DFT results

Ge4SSeTe2 [Pm] (-0.5% biaxial strain in the (010) plane) was studied in GGA-PBEsol, where its mean atomic volume equals 23.6 Å^3/atom.

Within DFT-LDA, zinc-blende AlAs [F-43m, #216] (at 2 gigapascals) is found to have a direction-averaged optical dielectric constant of 9.423. Experiment gives AlAs (F-43m) at ambient pressure an electronic permittivity of 8.16.

Within GGA-PBE, KLaHf2O6 [P4/mmm] is found to have a Hill shear modulus of 90.23 GPa, an E_VRH of 228.2 GPa, an elastic constant C11 of 307.4 GPa, an elastic constant C12 of 67.51 GPa and an elastic constant C13 of 92.68 GPa.

In2Al3NAs4 [R3m, #160] was studied in GGA-PBEsol, where its mean atomic volume equals 22.2 Å^3/atom.

Hf3ZrO8 [P-1, #2] was studied in GGA-PBE, where its mean atomic volume equals 11.3 Å^3/atom.

Within GGA-PBEsol, hexagonal PtPb is found to have a product of resistivity and electron mean free path in the ab plane of 8.518 10⁻¹⁶ Ω m² and a ρλ along the c-axis of 14.74 10⁻¹⁶ Ω m².

Within r2SCAN meta-GGA, Ge4Si5C5 [Cm] (-3.6% uniaxial strain along [100], other dimensions held) is found to have an avg. NN distance rNN of 1.899 angstrom, a smallest first-neighbour distance of silicon of 1.907 angstrom and a largest Si–ligand distance in the first coordination shell of 2.291 angstrom.

In2PAs [P-4m2, #115] (+3% uniaxial strain parallel to [001]) was studied in PET-OMAD-S (machine-learned potential), where its softest optical mode frequency at q = 0 (negative if unstable) equals 61.01 cm⁻¹.

Within PBE+D3(BJ), AlB7N8 [P-6m2] (at 3 GPa) is found to have a unit-cell edge length a of 2.602 angstrom, a lattice parameter c of 24.98 angstrom, a ρ of 2.434 g/cm^3, an avg. NN distance rNN of 1.502 angstrom, a smallest first-neighbour distance of nitrogen of 1.502 angstrom and a largest N–ligand distance in the first coordination shell of 1.502 angstrom.

Within GGA-PBE, CuAlCr4S8 [F-43m] (+2% biaxial strain in the (111) plane, other dimensions held) is found to have a net magnetization of 0.85 μ_B/atom.

Within DFT-LDA, WMoS2Se2 [Pm, #6] (+4.5% uniaxial strain parallel to [100]) is found to have a calculated band gap of 0.66 eV. As measured, WMoS2Se2 (alloy, P63/mmc) has an optical gap of 1.74 eV (nanostructure, UV-Vis absorbance).

Within Stillinger-Weber (force field), Cd5S2SeTe2 [R3m, #160] (-0.75% uniaxial strain parallel to [0001]) is found to have a mean atomic volume of 28.7 Å^3/atom.